Formula & Symmetry & System & expt. & Functional & Result \\
\hline
NaLi2Sc4W5Co2 & P4/mmm, No. 123 & - & - & r²SCAN & modulus of rigidity 38 GPa; elastic modulus (E) 94 GPa \\
HfZr2CTe & Pnma, No. 62 & - & - & r²SCAN & density 8.96 g cm⁻³; energy relative to competing phases 183 meV/atom; cohesive energy per atom 6.24 eV/atom; DOS(EF) 0.27 per eV per atom \\
BaWS4 & I41/a, No. 88 & - & - & HSE & calculated minimum direct band gap 2.34 eV; calculated band gap including spin-orbit coupling 2.27 eV \\
ramsdellite-type titania & - & (001) slab & TiO2 (P42/mnm): ionisation energy 7.36 eV (single crystal, (001) face, photoelectron spectroscopy) & r²SCAN & valence band maximum below the vacuum level 7.9 eV \\
Ti8N8Te & Cmmm, No. 65 & no spin & - & r²SCAN & volume 12 Å³/atom \\
Ti7Al3B20 & P6/mmm & - & - & r²SCAN & volume 9 Å³/atom \\
Rb2K2PdTe2Cl2 & Cmmm, No. 65 & - & - & r2SCAN+rVV10 & density 4.04 g cm⁻³; cohesive energy per atom 3.24 eV/atom \\
Fe3Ni & Cmmm, No. 65 & - & - & r²SCAN & ΔEf 0.0 eV/atom \\
SrIrO4 & Pbcn, No. 60 & - & - & HSE & calculated VBM–CBM gap 2.0 eV \\
Cu3Ta2O8 & P-1, No. 2 & - & - & r2SCAN+U+rVV10 & maximum local magnetic moment 0.72 μB; net magnetization 0.00 T; energy gain of the FM state over the most stable alternative spin configuration -6 meV per magnetic atom \\
Nb3WIr2Pt6 & C2, No. 5 & - & - & r²SCAN & density 17.96 g cm⁻³; cohesive energy per atom 6.90 eV/atom; DOS(EF) 0.56 per eV per atom \\
ScWN & P4/nmm, No. 129 & single oxygen impurity atom & - & r²SCAN & enthalpy of solution of O substituting for N -6.15 eV; enthalpy of solution of O substituting for N at the solubility limit 0.86 eV; volume change per O atom substituting for N -0.6 Å3 \\
Cs2CaSiO4 & Pca21, No. 29 & - & - & r²SCAN & volume 19 Å³/atom \\
Ta2MnCo3 & R-3m & (01-12) surface & - & r²SCAN & surface energy per unit area 2.8 J/m² \\
TiTa6WP8 & Cmm2, No. 35 & - & - & r²SCAN & incompressibility 211 GPa \\
BaTa18Mo16As4 & P4/mmm & - & - & r2SCAN+rVV10 & ΔEf -0.3 eV/atom \\
Ag2S & Pn-3m & (211) surface & - & r²SCAN & surface energy per unit area 0.2 J/m² \\
Ni3IrGe4 & Pm & (111) surface, no spin & - & r2SCAN+rVV10 & surface energy per unit area 1.8 J/m² \\
ZnIn2SnN4 & Pmn21, No. 31 & (110) slab & - & r2SCAN+rVV10 & valence band maximum below the vacuum level 5.5 eV \\
bixbyite lutetium(III) oxide & - & - & formation enthalpy -1878.2 kJ/mol, or -3.8932 eV/atom (298.15 K) & r²SCAN & ΔEf -3.9 eV/atom \\
ordered Ta0.5Nb0.5S2 & Pm, No. 6 & - & - & r2SCAN+rVV10 & ΔEf -1.2 eV/atom \\
PaBO4 & I41/amd & - & - & HSE & calculated minimum direct band gap 4.38 eV; calculated band gap including spin-orbit coupling 4.23 eV \\
In2Ga7AlAs10 & P1, No. 1 & hydrogen at an interstitial site (H(i)) & - & r2SCAN+rVV10, against HSE06's band edges & donor ionisation energy (EC − ED) 0.73 eV; acceptor level position above Ev 0.59 eV; depth of the defect's deepest level from the nearer band edge 0.59 eV; H⁺ interstitial formation energy at the valence band edge 1.44 eV \\
strontium nickel niobate (Sr3NiNb2O9) & P-3c1, No. 165 & - & - & r²SCAN & maximum local magnetic moment 1.66 μB; net magnetization 0.00 T; energy gain of the FM state over the most stable alternative spin configuration -3 meV per magnetic atom \\
Sc2Hf3P6 & C2/m, No. 12 & (10-1) slab & - & r²SCAN & electron work function 4.7 eV \\
CsHgCl3 & P32, No. 145 & - & - & DD-RSH-CAM with spin-orbit coupling & calculated VBM–CBM gap 3.6 eV \\
Li3TlGa2O6 & P-31m, No. 162 & - & - & r2SCAN+rVV10 & volume 11 Å³/atom \\
Cd3Al2Si3O12 & Ia-3d, No. 230 & - & - & HSE & calculated VBM–CBM gap 5.0 eV \\
magnesium metagermanate (MgGeO3) & C2/m, No. 12 & ion: H, by: interstitial, directions: 1 & - & a search for hops corrected in HSE06 (with a learned potential, which alone relaxed some or all structures) & HSE06 migration barrier of interstitial H along the lowest-energy path 0.17 eV \\
TiWFe4BeSi & I41md & - & - & HSE & calculated minimum direct band gap 1.09 eV; calculated band gap including spin-orbit coupling 1.00 eV \\
AuScW2N4 & R-3m & (01-12) surface & - & r²SCAN & surface energy per unit area 2.0 J/m² \\
Ti4CuAu3 & Pmma, No. 51 & - & - & r²SCAN & maximum local magnetic moment 0.95 μB; net magnetization 0.00 T; magnitude of the spin polarisation P at the Fermi energy 0.00 %; energy gain of the FM state over the most stable alternative spin configuration -12 meV per magnetic atom \\